1. sodium yttrium chloride (Na$_{3}$YCl$_{6}$) (No. 70): r2SCAN+rVV10 cell volume per atom 25.8 A^3/atom [experimental value: Na3YCl6 (P21/c): volume 25.23 Å³/atom (293 K, diffraction)]
2. SnHfO$_{3}$ (No. 148): vdW-DF-cx density ρ 6.75 g/cm³, decomposition energy (negative if stable) 127 meV/atom
3. In$_{2}$CdTe$_{2}$O$_{10}$ (No. 136): HSE06+D3 calculated min. direct gap 2.41 eV, density ρ 6.88 g/cm³, decomposition energy (negative if stable) 54 meV/atom
4. TiZnSb$_{2}$O$_{6}$ (No. 146), (0001) slab: band alignment in G0W0 (on r2SCAN's bands) G₀W₀ ionization energy (IE) of the lowest-energy facet 6.26 eV, electron affinity χ at the G_0W_0 level 2.19 eV
5. Ge(tBu)Cl2(NMe2), 200 °C: B3LYP-D3(BJ) ΔE$_{r}$ on the oxide surface -0.46 eV
6. tungsten telluride (WTe$_{2}$) (No. 62): r2SCAN+D4 E$_{f}$ -0.12 eV atom⁻¹ [experimental value: WTe2 (Pmn21): formation enthalpy -38 kJ/mol (single crystal, 298.15 K, fluorine combustion calorimetry)]
7. La$_{3}$Ba (No. 221): DFT-PBE cell volume per atom 40.6 A^3/atom
8. V$_{2}$Si$_{2}$O$_{9}$ (No. 15): DFT-r2SCAN cell volume per atom 12.2 A^3/atom
9. GaSb doped to 10^20.54 cm⁻³ with beryllium and grown at 700 °C with the anion chemical potential a fraction 1 of the way from the anion-poor to the anion-rich limit: HSE (33% exact exchange) defect energies in mass action (remark: in holes, at the solubility limit) log10 doping limit (cm⁻³) 20.12
10. Cu$_{2}$HfSi$_{2}$ (No. 129): DFT-r2SCAN cell volume per atom 14.1 A^3/atom
11. Pa$_{4}$Ce (No. 129): DFT-r2SCAN E$_{f}$ 0.04 eV atom⁻¹
12. sodium-doped SnS with a dopant concentration of 10^18.1 cm⁻³, annealed at 350 °C after growth at 350 °C, an anion share of 1 and a hydrogen partial pressure of 10^−4 bar: HSE (33% exact exchange) defect energies in mass action (remark: hydrogen from H2 or its compound with the anion, whichever gives it the lower chemical potential) log₁₀(p/cm⁻³) 18.49, log10 of the solid solubility limit in atoms/cm³ 19.25, supersaturation of the dopant -0.242 eV